{"formula": "ferroelectric LiTaO3", "case": "(11-20) in-plane biaxial strain of +2.4%", "expt.": "unstrained LiTaO3 (R3c): volume = 10.56 Å³/atom (diffraction)", "xc": "PET-OMAD-S (machine-learned potential)", "atomic volume [A^3/atom]": 10.9}
{"formula": "NaCuBr2", "sg": "P4/mmm", "xc": "LDA", "atomic volume [A^3/atom]": 20.3}
{"formula": "Ga3B3N4P2", "sg": "P3m1, No. 156", "case": "under 6 GPa", "xc": "rev-vdW-DF2", "atomic volume [A^3/atom]": 10.8}
{"formula": "Li2TaNbN4", "sg": "C2/m, No. 12", "xc": "PBE", "atomic volume [A^3/atom]": 10.6}
{"formula": "SnSi5C2Ge4", "sg": "Cm, No. 8", "case": "ε_[100] = +1.6%, uniaxial", "xc": "GFN1-xTB (tight binding)", "atomic volume [A^3/atom]": 19.1}
{"formula": "Na2HCl", "sg": "R-3m, No. 166", "case": "(0001) in-plane biaxial strain of +1%", "xc": "PET-MAD-S 1.6 (machine-learned potential)", "atomic volume [A^3/atom]": 18.8}
{"formula": "ordered Ga0.5Al0.5Ni", "sg": "Fm-3m, No. 225", "xc": "r²SCAN", "atomic volume [A^3/atom]": 11.8}
{"formula": "ordered GaP0.5Sb0.5", "sg": "F-43m, No. 216", "xc": "PET-MAD-S 1.6 (machine-learned potential)", "atomic volume [A^3/atom]": 24.5}
{"formula": "LiAlSn2O6", "sg": "R3, No. 146", "case": "(0001) in-plane biaxial strain of -1.2%", "xc": "PBEsol", "atomic volume [A^3/atom]": 10.4}
{"formula": "TmCo5Sb", "sg": "Pnma, No. 62", "xc": "PBE", "atomic volume [A^3/atom]": 14.1}
{"formula": "ordered NiGe0.4Si0.6", "sg": "C2/m, No. 12", "xc": "r²SCAN", "atomic volume [A^3/atom]": 12.7}
{"formula": "Pb2HfTiO6", "sg": "I4/m", "xc": "PBEsol", "atomic volume [A^3/atom]": 12.8}